Within r2SCAN, CsKNaP (No. 164) is found to have an energy of formation of -0.4 eV per atom.
B2 NiMn (+1.5% uniaxial strain parallel to [001]) was studied in PBEsol, where its volume equals 12 Å³ per atom. As measured, unstrained NiMn (Pm-3m) has a volume of 13.23 Å³/atom (diffraction).
HgCd₃Te₄ (No. 25) was studied in DD-r2SCANH, where its theoretical smallest direct gap equals 1.209 eV. When Cd0.75Hg0.25Te (alloy, F-43m) is measured, the optical gap is 1.15 eV (film, electrodeposited as x = 0.72, annealed at 300 C with Hg loss, optical absorption).
Within r2SCAN, B2Al4AsSb5 (P3m1) (+4.5% shear strain between [0001] and [1-100]) is found to have an energy relative to the unstrained cell of 5.306 meV/atom and a shear stress of 1.534 GPa.
hcp Ag (P63/mmc) (+4.5% shear strain between [0001] and [11-20]) was studied in EAM (force field) (remark: without LO-TO splitting), where its top optical phonon equals 174 cm⁻¹.
Al₂BP₃ (No. 156) ((0001) in-plane biaxial strain of -1.5%) was studied in r2SCAN, where its strain normal to the (0001) plane equals 0.639 %.
Within SevenNet-l3i5 (machine-learned potential), Ta3Zr2CN4 (P3m1) is found to have a bulk modulus of 308 GPa.
Within MS0, tungsten triselenide (No. 74) is found to have a theoretical band gap of 0.0 eV.
Within r2SCAN, TiPtS₂Se₂ (No. 12) (remark: doubtful: the gap is so narrow that the bands may be inverted) is found to have a hole mass (harmonic mean over directions) of 0.202 m_e.
B₅Bi₂As₂Sb (No. 160) ((0001) in-plane biaxial strain of -1%) was studied in HSE06, where its theoretical smallest direct gap equals 1.250 eV.
Within LMBJ, In2TiCl6 (C2/m) is found to have a mean electron mass of 1.81 electron masses.
GaIn3BAs5 (Cm) was studied in PBEsol, where its energy of formation equals -0.1 eV per atom.